DFT results

* KTP-type RbTiPO5, P = 5 GPa: HSE06 calculated energy band gap 4.92 eV; vs measured: RbTiPO5 (Pna21) at ambient pressure: optical gap = 3.35 eV (along b, polarized transmission)
* K2HfBr5I (I4mm): r²SCAN+rVV10 ρ 4.298 g/cc, ⟨dNN⟩ 2.866 Å, unit-cell parameter a 7.418 Å, c 11.00 Å, mean distance between the potassium site and the 14 closest atoms 3.886 Å
* calcite-type FeBO3: HSE06 calculated smallest valence-to-conduction band gap at the same k-point 3.548 eV, highest spin moment of any atom 4.248 μ_B; vs measured: ordered moment = 4.7 μB (for Fe, at 77 K)
* Cu2BiSbS2Cl4 (Amm2): PBEsol+D3(BJ) formation energy per atom -0.68 eV/atom
* Co4NiPt3 intermetallic (Cm): r2SCAN (remark: doubtful: it includes the strain energy of another functional's geometry) formation energy per atom -0.08 eV/atom
* ZrAu4 intermetallic (I4/m), (001) in-plane biaxial strain of +2%, no out-of-plane cell relaxation: HSEsol+SOC D(E) averaged from about 0.2 eV below to about 0.2 eV above EF 0.233 states/eV per atom, elastic strain energy 14.90 meV per atom, ⟨σ∥⟩ (tension positive) 6.428 GPa
* lead magnesium selenide PbMgSe2 (Pmc21): PBEsol (remark: doubtful) directional harmonic mean hole mass ⟨1/mh*⟩⁻¹ 1.371 mₑ
* Ni (Fm-3m), +0.75% uniaxial strain along [111]: MEAM (force field) cell volume per atom 11.0 Å³ per atom; vs measured: unstrained Ni (Fm-3m): volume = 10.94 Å³/atom (diffraction)
* KH2PO3Se (Cm): PBE0@PBE calculated smallest valence-to-conduction band gap at the same k-point 5.990 eV
* HT-TiPtGe, +1.5% [001]/[100] shear strain: LDA (remark: doubtful: the average over energy may be far from the value at the Fermi level itself, and can even change the other way) D(E) averaged from about 0.4 eV below to about 0.4 eV above EF 0.484 states/eV per atom
* CdHg2S2Se (R3m), -2.25% equibiaxial strain in (0001): PBEsol cell volume per atom 25.8 Å³ per atom
* ScGeBiTe4, nanosheet, under an in-plane biaxial strain of +1%: PET-MAD-S 1.6 (machine-learned potential) elastic strain energy 1.300 meV per atom, mean normal membrane stress (tension positive) 0.901 N/m
* GeSiC (Ima2), P = 9 GPa: GFN1-xTB (tight binding) (remark: doubtful: it relaxed to a cell whose proportions differ from the given one's by over 8%) D(E) averaged from about 0.2 eV below to about 0.2 eV above EF 0.309 states/eV per atom
* tungsten tantalum telluride WTa3Te8 (P-6m2), P = 2 GPa: r²SCAN+rVV10 cell volume per atom 25.8 Å³ per atom
* hafnium molybdenum nitride Hf4MoN3 (P63/mmc): PBEsol+DMFT largest long-lived d-shell local moment in the paramagnetic state 0.391 μ_B, max. d-shell μ_inst 1.835 μ_B, mass enhancement m*/m 1.187
* strontium magnesium lanthanum oxide SrMgLa2O5 (Immm): PBEsol (remark: without LO-TO splitting) highest-frequency Γ mode without LO–TO splitting 763 cm⁻¹